CoAgP4 (P2_1/c, monoclinic)
functional: PBE
E_f: -0.11 eV per atom

Ba2ZnTeO6 (Fm-3m)
functional: revPBE
atomic volume: 14.3 Å³ per atom

BaPbNb2O6 (P4/mmm, tetragonal)
functional: vdW-DF-C09
near-Fermi-level density of states (DOS, window half-width ≈ 0.2 eV): 0.292 states/eV per atom

HfTi3N4 (Cmmm)
functional: PBEsol
lattice parameter along the a axis: 6.054 Å
b: 8.580 Å
cell parameter along the c axis: 3.039 Å
ρ: 7.954 g/cc
mean NN distance: 2.129 Å

ordered SnS0.5Se0.5 (R-3m, rhombohedral), on the lattice of Ge2SSe
functional: PBEsol
mean NN distance: 2.703 Å
mean distance between the tin site and the 6 closest atoms: 2.725 Å

SnIn2Te4 (I-4m2, tetragonal)
functional: r2SCAN
ρ: 6.312 g/cc
mean NN distance: 2.952 Å
lattice parameter along the a axis: 6.161 Å
cell parameter along the c axis: 11.90 Å
mean distance between the indium site and the 6 closest atoms: 3.034 Å

PbRu3O8 (C2/m, monoclinic), -1% uniaxial strain along [001]
functional: GFN1-xTB (tight binding)
strain energy: 0.548 meV/atom
σ (uniaxial, tension positive): -0.807 GPa

K2TaVO6 (P4/mmm), on the lattice of K2TaNbO6
functional: PBE
remark: doubtful: the gap is so narrow that the bands may be crossed or inverted
calculated minimum direct band gap: 0.652 eV

InCrO3 (R3c, rhombohedral)
functional: PBE
highest spin moment of any atom: 2.705 μB
hole effective mass (harmonic mean over directions): 3.167 m_0
lab value: InCrO3 (Pnma): ordered moment = 2.5 μB (for Cr, at 1.5 K, by neutron diffraction, on a polycrystal)

CdZnSSe (Pmm2)
functional: LDA
calculated minimum direct band gap: 1.010 eV
lab value: Cd0.5Zn0.5S0.5Se0.5 (wurtzite, P63mc): band gap = 2.45 eV (film, 300 K, optical transmission)

Na2AgSn (P6_3/mmc, hexagonal), on the lattice of Na2MgSn
functional: PBE
remark: without LO-TO splitting
maximum zone-center phonon frequency (no LO-TO splitting): 161 cm⁻¹

Pb5C4Ge (P3m1, trigonal), at 3 GPa
functional: CHGNet 0.3.0 (machine-learned potential)
remark: doubtful: it relaxed to a cell whose proportions differ from the given one's by over 8%
atomic volume: 20.4 Å³ per atom

ZrSi4C5 (P3m1, trigonal)
functional: PBEsol
calculated band gap E_g: 0.58 eV

PtTiSi2 (Pmn2_1, orthorhombic)
functional: AM05
near-Fermi-level density of states (DOS, window half-width ≈ 0.2 eV): 0.353 states/eV per atom

GeSi3C3Sn (C2, monoclinic), +4.5% biaxial strain in the (001) plane
functional: PBEsol
calculated minimum direct band gap: 0.328 eV

Ca3Pb (Pm-3m, cubic), +1.6% uniaxial strain along [001], other dimensions held
functional: AM05
remark: doubtful
near-Fermi-level density of states (DOS, window half-width ≈ 0.2 eV): 0.302 states/eV per atom

RuCoGa2 (P4/mmm), at 6 GPa
functional: LDA
atomic volume: 11.9 Å³ per atom

NdFeSn (Amm2, orthorhombic)
functional: PBE
E_f: -0.23 eV per atom

zinc-blende NbN (F-43m, cubic)
functional: r2SCAN
atomic volume: 13.4 Å³ per atom
lab value: NbN (Fm-3m): volume = 10.57 Å³/atom (diffraction)

ordered Cd0.5Hg0.5Te (P-4m2, tetragonal)
functional: PBE
atomic volume: 36.6 Å³ per atom

LaPd2Si2 (I4/mmm)
functional: PBE
near-Fermi-level density of states (DOS, window half-width ≈ 0.2 eV): 0.519 states/eV per atom

tetragonal SrRuO3 (I4/mcm, tetragonal), -1.5% biaxial strain in the (001) plane
functional: PBEsol
strain perpendicular to the (001) plane: 1.344 %

ordered InP0.5As0.5 (P-4m2, tetragonal), +0.75% biaxial strain in the (001) plane
functional: LDA
softest optical mode frequency at q = 0 (negative if unstable): 57.12 cm⁻¹

Ti3PtSi4 (Pm, monoclinic), +1.5% biaxial strain in the (010) plane, other dimensions held
functional: PBE
calculated band gap E_g: 0.00 eV